Calculated properties

Experiment gives La2O3 (C-form, Ia-3) an optical gap of 5.6 eV (film, onset of strong absorption, UV absorption edge). We ran r²SCAN+D3(BJ) on niobium substituting for lanthanum (site 1 of 2) in C-type La<sub>2</sub>O<sub>3</sub> (1-in-16 replacement) (remark: doubtful: the moment doesn't fit the electron count, so bands are partly filled on this k-mesh) and found that its theoretical widest gap in the density of states around E<sub>F</sub> is 3.191 eV and its theoretical highest occupied to lowest unoccupied eigenvalue gap is 0.000 eV. We ran HSE on a neutral vacant carbon site in orthorhombic RbCO<sub>2</sub> in Pbam (supercell of 32 atoms) and found that its theoretical widest gap in the density of states around E<sub>F</sub> is 3.709 eV and its theoretical highest occupied to lowest unoccupied eigenvalue gap is 3.709 eV. We ran B3LYP on sulfur substituting for oxygen (site 8 of 8) in monoclinic HfTiSi<sub>2</sub>O<sub>8</sub> in Pm (1-in-32 replacement) and found that its theoretical widest gap in the density of states around E<sub>F</sub> is 3.703 eV and its theoretical highest occupied to lowest unoccupied eigenvalue gap is 3.703 eV. Experiment gives undoped SrB4O7 (orthorhombic Pmn21) an optical gap of 10.33 eV (optical absorption edge). We ran r²SCAN on germanium substituting for boron (site 2 of 2) in orthorhombic SrB<sub>4</sub>O<sub>7</sub> in Pmn2<sub>1</sub> (1-in-16 replacement) (remark: doubtful: the cell isn't fully relaxed) and found that its theoretical widest gap in the density of states around E<sub>F</sub> is 3.261 eV and its theoretical highest occupied to lowest unoccupied eigenvalue gap is 1.520 eV.